Computed values

Q: What does SCAN, Reuss's bound, as under hydrostatic pressure give for KAl3(SO4)2(OH)6 (R-3m)?
A: The bulk modulus is 62 GPa.

Task: estimate the vdW-DF-cx result for BaV2O6·H2O (No. 19).
Answer: theoretical VBM–CBM gap 3.11 eV

Measurements on AgNbO3 (Pbcm) find a band gap of 2.8 eV (polycrystal, UV-vis absorption).
Task: estimate the MS2 result for orthorhombic silver niobate (No. 57).
Answer: theoretical VBM–CBM gap 1.85 eV

Q: What does HSE06+D3 give for I5LaO16V (No. 14)?
A: The ΔEf is -0.96 eV atom⁻¹.

In the lab, MnSi (P213) shows a formation enthalpy of -60 kJ/mol.
Task: estimate the rVV10 result for FeSi-type manganese monosilicide.
Answer: ΔEf -0.37 eV atom⁻¹

Task: estimate the HSE result for calcium tungstate (CaWO4) (No. 88).
Answer: highest phonon frequency as q → 0 including the nonanalytic term 949 cm^-1

Task: estimate the HSE result for CsCdAuS2 (Cmme) (on the r2SCAN+rVV10 structure).
Answer: theoretical min. direct gap 3.31 eV

When Ba4Cl2Ge3S9 (P63) is measured, the volume is 27.96 Å³/atom (293 K, diffraction).
Task: estimate the r²SCAN0 result for Ba4Cl2Ge3S9 (No. 173).
Answer: atomic volume 28.5 Å³ per atom

Q: What does r²SCAN+rVV10 give for Zn2MoO4(TeO3) (P21)?
A: The ΔEf is -1.72 eV atom⁻¹.

Task: estimate the PET-OMat (a learned potential that was trained on PBE), at its own relaxed structure and not DFT's result for copper(I) fluoride (CuF) (No. 216).
Answer: ΔEf -0.78 eV atom⁻¹

In experiments on In (I4/mmm), the volume is 26.14 Å³/atom (diffraction).
Task: estimate the r²SCAN0 result for In (I4/mmm).
Answer: atomic volume 25.9 Å³ per atom

Experimentally, Fe4LaSb12 (Im-3) has a longitudinal speed of sound of 4.6 km/s (skutterudite, 298 K, 99% dense), a transverse speed of sound of 2.71 km/s (skutterudite, 298 K, 99% dense) and a Debye temperature of 331 K (filled skutterudite, 298 K, diffraction, framework atoms (Fe, Sb) only, Debye model applied to room-temperature Uiso, atomic displacement parameters).
Q: What does revPBE give for filled skutterudite Fe4LaSb12?
A: The longitudinal elastic wave velocity is 4.51 km s⁻¹, the transverse speed of sound is 2.68 km s⁻¹ and the Debye temperature TD is 308 K.

Experiment gives Ba2GdInSe5 (Cmc21) a = 4.269, b = 18.79, c = 13.269 Å (153 K, diffraction, on the paper's own axes).
Q: What does vdW-DF-cx give for Ba2GdInSe5 (No. 36)?
A: The a is 4.277 Å, the b lattice parameter is 18.652 Å and the cell parameter along the c axis is 13.187 Å.

As measured, NbNi2Sn (Fm-3m) has a = 6.16 Å (experimental value quoted from Boff 1996).
Task: estimate the optB88-vdW result for NbNi2Sn (No. 225).
Answer: a 6.194 Å

In experiments on CuGeLa3Se7 (P63), the band gap is 2.0 eV (hexagonal, approximate value).
Task: estimate the optB86b-vdW result for CuGeLa3Se7 (No. 173).
Answer: theoretical VBM–CBM gap 1.11 eV

Measurements on Bi2ZnB2O7 (Pba2) find a volume of 12.13 Å³/atom (293 K, diffraction).
Task: estimate the LDA result for bismuth zinc oxyborate (Bi2ZnB2O7) (No. 32).
Answer: atomic volume 11.7 Å³ per atom

Q: What does rVV10 give for terbium phosphate (TbPO4) (No. 141)?
A: The elastic stiffness c33 is 349 GPa, the elastic stiffness c44 is 69.5 GPa and the elastic stiffness c66 is 15.8 GPa.

Experimentally, Mo3O8Zn2 (P63mc) has a volume of 11.06 Å³/atom (293 K, diffraction).
Q: What does BLYP give for Mo3O8Zn2 (No. 186)?
A: The atomic volume is 11.7 Å³ per atom.

Experiment gives Bi (R-3m) a volume of 35.38 Å³/atom (diffraction).
Task: estimate the rev-vdW-DF2 result for bismuth-I.
Answer: atomic volume 35.8 Å³ per atom

Task: estimate the SCAN result for LiCu3TiS4 (P-43m).
Answer: ΔEf -0.97 eV atom⁻¹

Experiment gives VAl3 (I4/mmm) a = 3.78, c = 8.321 Å (D022).
Q: What does HSEsol give for D022 vanadium trialuminide?
A: The a is 3.713 Å and the cell parameter along the c axis is 8.202 Å.

Experiment gives Ba2TbNbO6 (I4/m) a volume of 15.19 Å³/atom (diffraction).
Q: What does GGA-PBEsol give for Ba2TbNbO6 (I4/m)?
A: The atomic volume is 14.9 Å³ per atom.

In experiments on CuI (F-43m), the highest zone-centre phonon is 133.3 cm⁻¹ (zinc blende (gamma), single crystal, 10 K, first-order Raman scattering).
Q: What does r²SCANh give for gamma-copper(I) iodide (No. 216) (remark: without LO-TO splitting)?
A: The top zone-centre optical mode is 128 cm^-1.

As measured, CoSc2 (I4/mcm) has a formation enthalpy of -80.2 kJ/mol (give or take 0.02, by direct synthesis calorimetry).
Q: What does AM05 give for CoSc2 (No. 140)?
A: The ΔEf is -0.23 eV atom⁻¹.